DFT results

When Ag₃NbCl₈ (C222, orthorhombic) is calculated with r2SCAN+rVV10, the volume is 25.4 Å³/atom.
We ran r2SCAN meta-GGA on RbYSi₂O₆ (C2/c, monoclinic) and found that its volume is 13.6 Å³/atom.
In the lab, Ba2Pd5Ge4 (Cmce) shows a volume of 20.69 Å³/atom (173 K, diffraction). We ran r2SCAN meta-GGA on Ba₂Pd₅Ge₄ (Fmmm, orthorhombic) and found that its volume is 21.4 Å³/atom.
We ran r2SCAN meta-GGA on Ba₄ErRu₃O₁₂ (Cm, monoclinic) and found that its volume is 14.4 Å³/atom.
We ran r2SCAN meta-GGA on Ba₃NdIrO₆ (R3̄c, rhombohedral) and found that its volume is 16.6 Å³/atom.
We ran r2SCAN meta-GGA on SrYON (Pbcm) and found that its volume is 18.6 Å³/atom.
We ran r2SCAN meta-GGA on Y₃Sc₃IrTe₂ (P6̄2m, hexagonal) and found that its volume is 24.6 Å³/atom.
We ran r2SCAN meta-GGA on Sc₂MnNi₃ (P6₃/mmc, hexagonal) and found that its volume is 14.2 Å³/atom.